First-principles data

Within PBEsol, H2NiO2 (space group P-3m1) (under +0.75% of biaxial strain in the (0001) plane) is found to have a calculated widest gap near the Fermi level of 0.959 eV and a calculated gap between filled and empty levels of 0.959 eV. When unstrained H2NiO2 (P-3m1) is measured, the band gap is 3.5 eV (powder, UV-Vis diffuse reflectance edge). W2MoSi6 (space group No. 71) was studied in PET-OMAD-S (machine-learned potential) (remark: without LO-TO splitting), where its top optical phonon equals 445 cm⁻¹.